First-principles data

Cu9 Mn2 Sb1 in P4/mmm, tetragonal, at 1.5 GPa | OFR2 | density of states within about 0.4 eV of the Fermi level 0.449 states/eV per atom | spin polarisation near the Fermi level -38.73 % | largest spin moment on one atom 3.811 μB
As4 B1 Ga3 in Cm, monoclinic | r²SCAN | shear modulus (Hill average) 57.11 GPa | Young's modulus (Hill average) 139.3 GPa | Poisson's ratio (Hill average) 0.220 | Vickers hardness (empirical estimate) 8.624 GPa | longitudinal speed of sound in a polycrystal 5.471 km/s
Br4 Cd1 Na2 in Cmmm, orthorhombic, -2.25% uniaxial strain along [001], other dimensions held | HSE | calculated smallest direct gap 4.387 eV | median energy of the optical transitions 9.551 eV | energy relative to the unstrained cell 2.263 meV/atom | uniaxial stress, positive in tension -0.895 GPa
Ni4GeSi3 in P4mm | GGA-PBEsol | volume 12 Å³/atom
CdSnCl6 in R-3, on the lattice of CdRhCl6 | GGA-PBEsol | onset of strong absorption (10 per μm) 2.939 eV | reflectance at 589 nm 16.93 % | refractive index at 589 nm 2.398 | extinction coefficient at 589 nm 0.009 | refractive index at 193 nm 2.763 | extinction coefficient at 193 nm 0.866
Cu3 Ti2 in P4/nmm, tetragonal | MACE-MPA-0 (machine-learned potential) | volume 14 Å³/atom; vs experiment: volume = 13.67 Å³/atom (diffraction)
K4 O5 W1 in I4, tetragonal | r²SCAN | mean electron effective mass 0.79 m_e
Al2 As2 Ga3 N3 in C2, monoclinic | HLE17 | calculated smallest direct gap 1.326 eV
Al1 Ti5 W4 in P4/mmm, tetragonal | r²SCAN | elastic constant C33 231.9 GPa | elastic constant C44 46.76 GPa | Poisson's ratio (Hill average) 0.371 | longitudinal speed of sound in a polycrystal 4.796 km/s | transverse speed of sound in a polycrystal 2.171 km/s | elastic Debye temperature 289.5 K
ordered LaP0.2Sb0.8 in I4/mmm, tetragonal | GGA-PBEsol | formation energy -1.3 eV/atom
NaBaCdBi in P4/nmm | r²SCAN | bulk modulus 22 GPa
Ba2 Ni1 Pt1 Sb2 in P-6m2, hexagonal | HSE (remark: without LO-TO splitting) | highest zone-center phonon frequency 193 cm-1
Cu2 Mo1 Pt3 in P4/mmm, tetragonal | PET-OMAD-S (machine-learned potential) | volume 14 Å³/atom
sodium uranate(V) in Pm-3m, cubic | HSE | formation energy -3.1 eV/atom; vs experiment: NaUO3 (Pnma): formation enthalpy = -1497.6 kJ/mol (298.15 K, solution calorimetry)
NiPS3 in C2/m | r2SCAN+rVV10 | net magnetic moment 0.0 μB/atom
Ca1 Hf1 N2 in Imma, orthorhombic, P-1 order | PET-OMat-S (machine-learned potential) | formation energy -1.5 eV/atom